Computed values

Within DFT (LDA), CoPt2Si6 (Immm) (remark: doubtful: it includes the strain energy of another functional's geometry) is found to have a formation energy per atom of -0.56 eV/atom.
Within DFT-r2SCAN, Ba2Co2O5 (Ima2) is found to have a maximum local spin moment of 2.580 μB.
Cu7Zn (P2/m) (-0.8% biaxial strain in the (001) plane) was studied in PW91, where its DOS at EF equals 0.290 states/eV per atom.
Al3As2P (Cc) was studied in GFN1-xTB (tight binding), where its atomic volume equals 21.5 Å3/atom.
In experiments on MoN (P-6m2), a = 2.86, c = 2.8 Å (Bh (WC type)). In experiments on MoN (hexagonal), the density is 9.2 g/cm³ (298 K). WC-type MoN was studied in PBE+D3(BJ), where its ρ_calc equals 9.195 g/cc, its average distance from each atom to its closest neighbor equals 2.169 angstrom, its length of lattice vector a equals 2.845 angstrom, its unit cell dimension c equals 2.833 angstrom and its minimum distance from Mo to any other atom equals 2.169 angstrom.
Within DFT (LDA), Br6Cs2GeHg (P4/mmm) (-3% biaxial strain in the (001) plane) is found to have an average DOS within approximately ±0.4 eV of the Fermi level of 0.078 states/eV per atom.
Within GFN1-xTB (tight binding), GeSi2N4 (P21/m) is found to have an average electron effective mass of 0.98 m_0.
HfN8Si5 (R-3m) was studied in DFT-PBEsol, where its computed direct gap Eg,dir equals 1.774 eV.
ordered Mg0.5Cd0.5Se (P3m1) was studied in DFT-PBEsol (remark: without LO-TO splitting), where its maximum zone-center phonon frequency (no LO-TO splitting) equals 271 cm-1.
Within DFT-PBE, Al8Co4Zr (I4/mmm) is found to have an average DOS within approximately ±0.4 eV of the Fermi level of 0.675 states/eV per atom.
ordered Zn0.5Hg0.5I2 (P-4m2) was studied in PBE+D3(BJ), where its computed VBM–CBM gap equals 1.59 eV.
As measured, AlSb (F-43m) has a formation enthalpy of -0.261 eV/atom (zincblende, 298.15 K). Within TPSS, cubic AlSb is found to have a formation energy per atom of -0.13 eV/atom.
InN2Y (P4/nmm) (+0.75% biaxial strain in the (001) plane) was studied in DFT-PBEsol, where its E_strained − E_unstrained equals 1.186 meV per atom and its average in-plane stress (tensile positive) equals 2.043 GPa.
Within DFT-r2SCAN, Ca2O6SnTi (P4/mmm) is found to have a computed direct gap Eg,dir of 2.955 eV.
Within DFT-PBE, GeSiW (Pm) (-1% biaxial strain in the (001) plane) is found to have an average DOS within approximately ±0.4 eV of the Fermi level of 0.202 states/eV per atom, an E_strained − E_unstrained of 4.592 meV per atom and an average in-plane stress (tensile positive) of -4.993 GPa.
When Cl2Co (R-3m) is measured, the volume is 21.09 Å³/atom (diffraction). Cl2Co (C2/m) was studied in rev-vdW-DF2 (remark: not the ground state), where its atomic volume equals 19.9 Å3/atom.